hexagonal AlHf6SiC4 [P-6m2], lattice fixed to that of W6AlSiC4 / DFT (PBEsol) / computed band gap: 0.00 eV
spinel Ni2GeO4, ferromagnetic (001) sheets with alternating magnetization / PBE0 / computed band gap: 4.38 eV
orthorhombic CdNiY2Mg [Cmmm] / DFT-LDA / computed band gap: 0.00 eV
hexagonal ordered W0.5Mo0.5STe [P-6m2], +1% equibiaxial strain in (10-10) / DFT-LDA / computed band gap: 0.00 eV
rhombohedral ordered Cd0.5Zn0.5SnO3 [R3], -1.5% equibiaxial strain in (10-10) / PBE0@PBE / computed band gap: 3.86 eV
rhombohedral Rh2W2C [R-3m], -0.75% equibiaxial strain in (0001) / DFT (PBEsol) / computed band gap: 0.00 eV
orthorhombic PdS2 / rVV10 / computed band gap: 0.00 eV [lab value: band gap 0.8 eV (powder, upper end of quoted experimental range 0.7-0.8 eV)]
rhombohedral BiSb3Te6 [R3m], ε_biax = +4.5% in the (010) plane, all other strains zero / r2SCAN+D4 / computed band gap: 0.25 eV [lab value: unstrained BiSb3Te6 (alloy, R-3m): band gap 0.17 eV (FTIR absorption edge)]